Calculated properties

Task: estimate the GGA-PBE result for the (101) surface of HfGeO4 [I41/a] (8.8 Å film).
Answer: VBM depth below vacuum 6.19 eV

Task: estimate the LDA result for the (0 0 1) facet of NaCl-type BaO (11.0 Å thin film).
Answer: VBM depth below vacuum 3.42 eV
Experimentally, BaO (Fm-3m) has an ionisation energy of 5 eV (photoemission threshold).

Task: estimate the r²SCAN+D3(BJ)-ATM result for the (0 0 1) facet of scheelite-type ThGeO4 (14.3 Å thin film).
Answer: VBM depth below vacuum 7.04 eV

Task: estimate the r²SCAN result for the (0001) surface of corundum-type In2O3 [R-3c] (14.6 Å film).
Answer: VBM depth below vacuum 6.63 eV
In the lab, In2O3 (Ia-3) shows an ionisation energy of 8.15 eV.

Task: estimate the PBE0@PBE result for the (0 1 0) facet of HgP4 [P2_1/c] (10.4 Å thin film).
Answer: VBM depth below vacuum 5.58 eV

Task: estimate the HSE result for a sheet of rhombohedral GeSe [R3m] (1 layer) (remark: doubtful).
Answer: VBM depth below vacuum 6.61 eV
In the lab, GeSe (orthorhombic (GeS-type, Pnma)) shows an ionisation energy of 5.47 eV (photoemission).

Q: What does GGA-PBE give for the (0 1 0) facet of ordered Sn0.5Ge0.5O2 [Cmmm] (13.1 Å thin film)?
A: The VBM depth below vacuum is 7.41 eV.

Task: estimate the LDA result for the (11-20) facet of hexagonal ZnSe (4.0 Å thin film).
Answer: VBM depth below vacuum 6.19 eV
In experiments on ZnSe (phase not stated), the ionisation energy is 6.82 eV (photothreshold).

Q: What does HSE06@PBE give for the (1 0 0) facet of InGaAlSb3 [Imm2] (8.9 Å thin film)?
A: The VBM depth below vacuum is 4.87 eV.

Task: estimate the GGA-PBE result for the (1 1 0) facet of diamond-cubic Ge [Fd-3m] (8.1 Å slab, dangling bonds saturated with H).
Answer: VBM depth below vacuum 4.50 eV

Task: estimate the PBE+D3(BJ) result for a two-dimensional (2D) nanosheet of Na2H6SnO6 [R-3] (1 layer thick).
Answer: VBM depth below vacuum 5.97 eV

Q: What does HSEsol give for the (1 1 0) facet of tetragonal AgInSe2 (4.3 Å thin film)?
A: The VBM depth below vacuum is 6.58 eV.

Task: estimate the rSCAN result for a sheet of GeBiSbSe4 [R3m] (1 layer) (remark: doubtful).
Answer: VBM depth below vacuum 5.14 eV

Task: estimate the GGA-PBE result for the (1 0 0) facet of Ba2CdAs2 [Cmc2_1] (4.6 Å thin film).
Answer: VBM depth below vacuum 2.48 eV

Task: estimate the HSE06@PBE result for a sheet of In4TeSeS2 [Cm] (3 layers) (remark: doubtful).
Answer: VBM depth below vacuum 5.54 eV

Q: What does GGA-PBEsol give for the (110) surface of NbN [I41md] (7.2 Å film)?
A: The VBM depth below vacuum is 2.87 eV.

Task: estimate the GGA-PBE result for the (11-20) facet of MgCd2S2Se [P3m1] (4.2 Å thin film).
Answer: VBM depth below vacuum 6.16 eV

Task: estimate the GGA-PBE result for the (11-20) surface of Al5P4As [R3m] (7.9 Å film).
Answer: VBM depth below vacuum 5.65 eV

Q: What does HSE06@PBE give for the (110) surface of zinc-blende BeS [F-43m] (10.3 Å film)?
A: The VBM depth below vacuum is 7.12 eV.

Q: What does HSE06@PBE give for a two-dimensional (2D) nanosheet of PbSnO2 [P4mm] (2 layers thick) (remark: doubtful)?
A: The VBM depth below vacuum is 3.67 eV.

Q: What does PBE+D3(BJ) give for a two-dimensional (2D) nanosheet of SbGaSe2Te [C2/m] (2 layers thick)?
A: The VBM depth below vacuum is 5.01 eV.

Q: What does RPBE give for the (0 1 0) facet of ordered Sc0.6In0.4N [Immm] (9.1 Å thin film)?
A: The VBM depth below vacuum is 3.85 eV.

Task: estimate the GGA-PBE result for the (11-20) facet of BiYO3 [P3m1] (3.8 Å thin film).
Answer: VBM depth below vacuum 5.40 eV

Q: What does BLYP give for the (0 1 0) facet of TiVO4 [Cmmm] (6.5 Å thin film)?
A: The VBM depth below vacuum is 4.82 eV.

Q: What does r²SCAN+D4 give for the (010) surface of monoclinic NaOH [P21/m] (6.7 Å film)?
A: The VBM depth below vacuum is 4.40 eV.

Q: What does HSE06@PBE give for the (1 0 1) facet of LiMgN [P4_2/mmc] (11.5 Å thin film)?
A: The VBM depth below vacuum is 4.05 eV.

Task: estimate the GGA-PBE result for the (0001) surface of K3P [P63/mmc] (5.1 Å film).
Answer: VBM depth below vacuum 2.08 eV

Task: estimate the HSE result for the (1 1 0) facet of c-BN (8.9 Å thin film).
Answer: VBM depth below vacuum 7.57 eV

Task: estimate the r²SCAN result for the (0 1 0) facet of YScIn2N4 [Cm] (8.3 Å thin film).
Answer: VBM depth below vacuum 3.98 eV

Task: estimate the AM05 result for the (100) surface of GeSi3 [C2/m] (6.3 Å film, hydrogen-capped).
Answer: VBM depth below vacuum 4.67 eV

Task: estimate the PBEsol0 result for a sheet of Bi2InSbS2Te4 (remark: doubtful).
Answer: VBM depth below vacuum 6.00 eV

Task: estimate the r²SCAN result for the (0 0 1) facet of NiNbO4 [P2/c] (5.0 Å thin film).
Answer: VBM depth below vacuum 7.04 eV